DFT results

LiAgO2 (C2/c, No. 15) / AM05 (remark: doubtful) / electron effective mass: 1.12 electron masses
Ti2GaN (R-3m, No. 166) / HSE06 hybrid DFT / volume: 12.8 Å³ per atom
IrRhCdGa (F-43m, No. 216) / PET-OMAD-S (machine-learned potential) / formation energy: -0.22 eV per atom
Ta5Mo (C2/m, No. 12) / DFT-LDA / density of states within about 0.2 eV of the Fermi level: 1.081 states/eV per atom
c-TiS2 / GFN1-xTB (tight binding) / lowest optical phonon at the zone centre (negative if imaginary): 25.73 cm⁻¹
InAl3P2As2 (Amm2, No. 38), uniaxial [100] strain of +3.6% / DFT-LDA / volume: 22.6 Å³ per atom
SrCa2As2 (P-3m1, No. 164) / r²SCAN+D3(BJ)-ATM / computed band gap: 1.89 eV
IrRhSn4 (P4/mmm, No. 123) / HSE06 hybrid DFT (remark: doubtful: it includes the strain energy of another functional's geometry) / formation energy: -0.45 eV per atom
CaMgSe2 (R3m, No. 160) / PET-MAD-S 1.6 (machine-learned potential) / elastic Debye temperature: 340.6 K
SiN2 (Pa-3, No. 205), uniaxial [111] strain of +2% / r²SCAN+D3(BJ) / static dielectric constant: 10.8
zinc-blende CdTe (F-43m, No. 216), pressurized to 1 GPa / Stillinger-Weber (force field) / volume: 33.3 Å³ per atom; vs experimental value: CdTe (F-43m) at ambient pressure: volume 34.01 Å³/atom (diffraction)
ordered Li3As0.5Sb0.5 (P-6m2, No. 187) / PET-OMat-S (machine-learned potential) (remark: without LO-TO splitting) / highest zone-center phonon: 449 cm⁻¹
GeMo2SiSb2 (P-4m2, No. 115) / optB86b-vdW / formation energy: -0.04 eV per atom
NbRu2Zn (Fm-3m), at 10 GPa / SCAN / density of states within about 0.2 eV of the Fermi level: 0.784 states/eV per atom / mean Fermi velocity: 3.816 10⁵ m/s
RuPt (Pmma, No. 51) / optB88-vdW / density of states within about 0.2 eV of the Fermi level: 1.664 states/eV per atom / mean Fermi velocity: 2.897 10⁵ m/s
Ca4ZnCuO6 (C2/m, No. 12) / SevenNet-l3i5 (machine-learned potential) / formation energy: -2.24 eV per atom